H2MnO2 (space group C2/m) was studied in r2SCAN+rVV10, where its largest spin moment on one atom equals 4.554 μB. Experimentally, H2MnO2 (P-3m1) has an ordered moment of 4.95 μB (powder, for Mn, low-temperature magnetic structure determination). Within RPBE, the (010) face of CdCoF<sub>4</sub> (space group Cmmm) (6.9 Å thick film) is found to have a largest spin moment on one atom of 2.722 μB. NiClI (space group R3m) was studied in LDA+U, where its largest spin moment on one atom equals 1.455 μB. Rb<sub>4</sub>MoSe<sub>2</sub>S<sub>2</sub> (space group Cmm2) was studied in r2SCAN+rVV10, where its largest spin moment on one atom equals 1.510 μB. N<sub>O</sub> (site 1 of 2) in potassium peroxide (space group P-62m) (on 1 of 18 sublattice sites) was studied in DFT (PBE) (remark: doubtful), where its largest spin moment on one atom equals 0.238 μB. V<sub>Co</sub><sup>0</sup> in calcite-type cobalt carbonate (supercell size: 30 atoms) was studied in DFT (PBEsol) (remark: not the ground state), where its largest spin moment on one atom equals 2.657 μB. Within hybrid DFT (HSE06), TiCrSe<sub>2</sub> (space group P-3m1) is found to have a largest spin moment on one atom of 3.842 μB. Within DFT (PBEsol), N<sub>O</sub> (site 5 of 6) in La<sub>3</sub>YO<sub>6</sub> (space group Cm) (8.33% N substitution) (remark: doubtful) is found to have a largest spin moment on one atom of 0.451 μB.